Within DFT (PBEsol), body-centered cubic Li is found to have a volume of 20.1 Å3/atom. Measurements on Li (Im-3m) find a volume of 21.61 Å³/atom (293 K, diffraction). Within DFT (PBE), HfZr2SiS8 (P-4m2) is found to have a formation energy of -0.98 eV/atom. HfPt (Pm$\bar{3}$m) (on the lattice of HfRu) was studied in PW91, where its DOS within ~0.2 eV of E$_F$ equals 0.779 states/eV per atom and its mean carrier speed at the Fermi energy equals 6.494 10⁵ m/s. Within DFT (PBEsol), AlInN$_4$Sc$_2$ (P$\bar{4}$m2) (+1.5% biaxial strain in the (001) plane, other dimensions held) is found to have a frequency of the lowest Γ-point optical mode (negative values denote imaginary frequencies) of 107.2 cm⁻¹, a mean high-frequency relative permittivity of 6.568 and a long-wavelength index of refraction (isotropic average) of 2.563.